First-principles data

## HfNbTaTiC₄ (space group P1̄), biaxially strained by -1.6% in the (100) plane
hybrid DFT (HSE06) results
calculated band gap: 0.00 eV

## Zr2Ti5C3N4 (space group R3m), +1.2% biaxial strain in the (0001) plane
DFT (r2SCAN) results
volume: 10.8 Å³/atom

## Pd₂CuIn intermetallic (space group P4/mmm), biaxially strained by +1% in the (110) plane
DFT (PBEsol) results
density of states within about 0.2 eV of the Fermi level: 0.214 states/eV per atom
energy relative to the unstrained cell: 2.468 meV/atom
mean in-plane stress, positive in tension: 2.554 GPa

## HfPtSe₄ (hafnium platinum selenide) (space group P1)
rev-vdW-DF2 results
formation energy: -0.80 eV/atom

## CdCuO₂ (cadmium copper oxide) (space group I4̄2d)
LDA+U results
magnetic moment: 0.25 μB/atom

## Sc₆CuAuAl₄ intermetallic (space group I4/mmm)
DFT (LDA) results
calculated band gap: 0.00 eV

## C₁₂H₁₆Cl₂AuN₄O₂ (space group P1̄), biaxially strained by +1.6% in the (001) plane
r2SCAN+D3(BJ) results
remark: doubtful: the average over energy may be far from the value at the Fermi level itself, and can even change the other way
density of states within about 0.4 eV of the Fermi level: 0.074 states/eV per atom

## Co₃PtCu₂ intermetallic (space group Amm2)
DFT (r2SCAN) results
magnetic moment: 1.03 μB/atom

## AgNi2VS4 (space group P-42m), +2% biaxial strain in the (001) plane
WC results
spin polarisation near the Fermi level: -49.79 %
largest spin moment on one atom: 0.533 μB

## ZrSnSe₄ (zirconium tin selenide), 2D form
DFT (LDA) results
remark: doubtful
work function: 6.17 eV

## InMn₂Rh₃ intermetallic (space group P4/mmm), -1.6% axial strain in the [001] direction
DFT (PBEsol) results
volume: 14.2 Å³/atom

## orthorhombic Ta₃N₅, -3% axial strain in the [001] direction
DFT (PBEsol) results
volume: 12.5 Å³/atom
experiment: unstrained Ta3N5 (Cmcm): volume 12.82 Å³/atom (diffraction)

## TaW₄Cr₄ intermetallic (space group I4/mmm), at p = 6 GPa
hybrid DFT (HSE06) results
calculated band gap: 0.00 eV

## Nb2Sn3Te10 (space group P-3m1)
hybrid DFT (HSE06) results
calculated band gap: 0.00 eV

## Heusler-type Mn₃Si, +1% axial strain in the [111] direction
PBEsol+DMFT results
largest lasting moment of a d shell in the paramagnet: 2.249 μB
largest instantaneous moment of a d shell: 2.716 μB

## Li₂ZnSiO₄ (space group C2/m)
DFT (r2SCAN) results
volume: 8.3 Å³/atom

## RuNiCu₅Al intermetallic (space group Pmm2), at p = 4 GPa
DFT (r2SCAN) results
volume: 11.7 Å³/atom

## δ-TiH₂, +2% axial strain in the [110] direction
DFT (PBEsol) results
remark: doubtful
mean Fermi velocity: 2.273 10⁵ m/s

## In₃Al₂As₂Sb₃ (space group Cm), biaxially strained by -2% in the (001) plane
hybrid DFT (HSE06) results
calculated smallest direct gap: 0.851 eV
energy relative to the unstrained cell: 7.500 meV/atom
mean in-plane stress, positive in tension: -1.998 GPa

## SnGe₄Si₇ (space group Cm)
DFT (r2SCAN) results
calculated smallest direct gap: 0.470 eV

## BaCd₂P₂ (barium cadmium phosphide) (space group P3̄m1), biaxially strained by -1.5% in the (112̄0) plane
PET-OMAD-S (machine-learned potential) results
remark: without LO-TO splitting
highest zone-center phonon: 268 cm-1
experiment: unstrained BaCd2P2 (P-3m1): highest zone-centre phonon 262 cm⁻¹ (powder, Raman)

## C₃₁H₁₆Br₂N₉ (space group P1̄)
DFT (LDA) results
remark: doubtful: the gap is so narrow that the bands may be crossed or inverted
calculated smallest direct gap: 0.017 eV

## In₇N₂P₅ (space group I4̄m2)
GFN1-xTB (tight binding) results
volume: 23.8 Å³/atom

## YAu₂Al intermetallic (space group Fm3̄m)
DFT (LDA) results
volume: 18.6 Å³/atom

## cyclododecasulfur (S), at p = 6 GPa
HSEsol results
calculated band gap: 2.22 eV
experiment: S (Fddd) at ambient pressure: band gap 2.5 eV

## NbGeO₄ (space group Cmmm), biaxially strained by -2% in the (001) plane
PBEsol+DMFT results
calculated band gap: 0.00 eV

## orthorhombic MnCoSi (space group Pnma), +1% biaxial strain in the (001) plane
AM05 results
calculated band gap: 0.00 eV

## Nb₄GaTe₈ (niobium gallium telluride) (space group F4̄3m)
MACE-MPA-0 (machine-learned potential) results
lowest optical phonon at the zone centre (negative if imaginary): 51.30 cm⁻¹

## Ni₃AgInBi intermetallic (space group P6̄m2)
hybrid DFT (HSE06) results
lowest optical phonon at the zone centre (negative if imaginary): -55.50 cm⁻¹

## MnNi6In (space group P4/mmm)
DFT (PBEsol) results
formation energy: -0.07 eV/atom

## InGaPAs (space group Pmm2), biaxially strained by -1.6% in the (001) plane
hybrid DFT (HSE06) results
calculated smallest direct gap: 1.183 eV
energy relative to the unstrained cell: 4.416 meV/atom
mean in-plane stress, positive in tension: -1.866 GPa

## Sr3V2O8 (space group R-3m)
DFT (PBEsol) results
volume: 13.8 Å³/atom
experiment: volume 14.10 Å³/atom (diffraction)